compound, space group, case, observed, method, remark, calculated energy gap [eV]
La2O6RhZn, P21/c, "(010) slab, 5.7 Å film", -, r2SCAN meta-GGA, -, 0.36
Co3Cu3Ta2, Cm, "(010) slab, 5.4 Å film", -, HSE06 hybrid DFT, -, 0.00
Al4MgY, Immm, "(100) slab, 4.5 Å film", -, HSE06 hybrid DFT, -, 0.00
Nb3MoWAl, Cm, -, -, HSE12s, -, 0.00
calcium pyrovanadate, C2/m, "(110) slab, 11.2 Å film", "bulk Ca2V2O7 (P-1): band gap = 2.67 eV (powder, UV-visible absorption edge)", HISS, -, 5.76
MgN6Ti5, C2/m, "(010) slab, 13.4 Å film", -, HSE12s, -, 0.00
CdAl4SbP3Se, Pm, -, -, HSE06 hybrid DFT, -, 1.24
yttrium hexaboride, Pm-3m, "(110) slab, 14.4 Å film", -, HISS, -, 0.00
GaS2, P-1, "two-dimensional crystal, 2 layers", -, rVV10, -, 1.09
NbSbZr, I4/mmm, "(001) slab, 14.9 Å film", -, DFT (PBEsol), -, 0.00
HgO3V, P-1, "two-dimensional crystal, 2 layers", -, N12-SX, -, 3.15
RuSn3Y, I4mm, "(100) slab, 4.7 Å film", -, DFT-LDA, -, 0.00
FePd6Au5, Cmmm, "(010) surface, 17.9 Å film", -, HSE06 hybrid DFT, -, 0.00
AuCoS2, R-3m, -, -, mTASK, -, 0.73
Ru2SiTi, -, "(110)-cut slab, about 15 Å thick, with Sn for the outermost Si", -, DFT (PBEsol), -, 0.00
AsClSe, C2/m, "two-dimensional crystal, 1 layer", -, DFT-LDA, -, 1.20
pyrochlore lutetium stannate, -, -, -, DFT (PBEsol), -, 2.68
SrHOBr, P63mc, "(11-20) surface, 6.2 Å film", -, r²SCAN+D3(BJ), -, 4.67
Cu2Ni7, P-31m, "(11-20) slab, 6.4 Å film", -, HSE06 hybrid DFT, -, 0.00
Ba2Bi2Ge, C2/m, "(010) slab, 9.2 Å film", -, sX-LDA, doubtful: the gap is so narrow that the bands may be crossed or inverted, 0.10
C6Hf5Sc, C2/m, -, -, HSE12s, -, 0.00
Ti4C2AsP, P-6m2, "(11-20) surface, 6.3 Å film", -, HSE06 hybrid DFT, -, 0.00
Y4AuAl3, P4/mmm, -, -, DFT (PBEsol), -, 0.00
SrPtCuAs2, P4/nmm, -, -, N12, -, 0.00